PBE surface energies in the Wulff construction run on CuBe (B2) system at a degree of Be richness of 0.8 finished: share of the leading facets = 46.8 %
DFT-r2SCAN run on InMgRbF6 (F-43m, No. 216) finished: hole self-trapping energy = 1.40 eV, depth of the self-trapped hole's level = 3.31 eV
DFT-PBE run on PdTh2 (I4/mcm, No. 140) finished: volume = 26.8 Å³ per atom [expt.: volume 26.48 Å³/atom (diffraction)]
DFT (LDA) run on V7W3Si6 (P-62m) finished: formation energy = -0.53 eV per atom
VASP (PBEsol with hybrid band edges) run on SnO grown in a hydrogen ambient (10^−2.5 bar, 400 °C, anion share 1) with K at a doping level of 10^20.1 cm⁻³ and given a post-growth anneal at 275 °C (remark: hydrogen from H2 or its compound with the anion, whichever gives it the lower chemical potential; in holes, at the solubility limit) finished: log10 of the doping limit per cm³ = 17.16
r2SCAN+rVV10 run on ZnSrBaCl6 (P2_1, No. 4) finished: density = 3.55 g/cm³, energy above competing phases = 36 meV/atom, cohesive energy = 3.96 eV/atom
DFT-r2SCAN run on SnCuSc (Pnma, No. 62), (101)-oriented surface finished: adsorption energy of whole CH4 in r2SCAN = -0.23 eV
DFT-r2SCAN run on behierite (TaBO4) finished: electronic permittivity by r2SCAN = 4.78
r2SCAN+rVV10 run on GaZn2Se3Br (P1, No. 1) finished: formation energy = -0.81 eV per atom
r2SCAN+rVV10 run on AlLa3 (Pm-3m, No. 221) finished: formation energy = -0.23 eV per atom
r2SCAN+rVV10 run on α-PbCsI3, (100)-oriented surface finished: surface energy = 0.15 J/m²
DFT-r2SCAN run on Mo2GaC MAX phase (P63/mmc) finished: density = 8.58 g/cm³, energy above competing phases = 46 meV/atom, cohesive energy = 5.55 eV/atom, states at Fermi level = 0.54 per eV per atom [expt.: density 8.79 g/cm³ (theoretical density from lattice parameters)]
DFT-r2SCAN run on Bi2GaNi3 (R-3m, No. 166) finished: shear modulus = 42 GPa, Young's modulus = 111 GPa
r2SCAN+rVV10 run on CuSiBS4 (I-4, No. 82), (001)-oriented surface finished: semilocal ionisation energy = 4.70 eV, semilocal electron affinity = 3.19 eV
r2SCAN+rVV10 run on TaTi2AgS6 (R-3, No. 148), (0001)-oriented surface, same orientation, cut at a different position finished: surface energy = 0.51 J/m²
r2SCAN+rVV10 run on CuYOSe (R-3m, No. 166) finished: formation energy = -2.18 eV per atom
r2SCAN+rVV10 run on antiperovskite InSc3B (Pm-3m, No. 221), (221)-oriented surface finished: surface energy = 1.65 J/m²
DFT-r2SCAN run on tetragonal WSi2 (I4/mmm, No. 139), (103)-oriented surface finished: surface energy = 2.57 J/m²
HSE06 with spin-orbit coupling run on TaRhO4 (Cmmm, No. 65) finished: excess of the least direct gap over the band gap by HSE06 with spin-orbit coupling = 0.00 eV, narrowing of HSE06's band gap by spin-orbit coupling = -0.05 eV
DFT-r2SCAN run on InCu2Tm2 (P4/mbm, No. 127) finished: formation energy = -0.46 eV per atom
DFT-PBE run on oxygen-bridged dimer H3CO–Si–O–Si(O)(O)–F at an applied strain of +1% finished: strain and crowding energy = 0.09 eV per dimer, ionisation energy = 4.66 eV
DFT-r2SCAN run on SnZrCsF7 (P-1, No. 2) finished: net magnetic moment = 0.00 μB per atom
DFT (LDA) run on SnGa2Pd2Mg (R3m, No. 160) finished: density = 7.50 g/cm³, states at Fermi level = 0.35 per eV per atom
DFT-r2SCAN run on 2H-GaP finished: density = 4.13 g/cm³, energy above competing phases = 10 meV/atom, cohesive energy = 3.63 eV/atom [expt.: GaP (F-43m): cohesive energy 711 kJ/mol; GaP (zincblende, F-43m): density 4.13 g/cm³ (300 K)]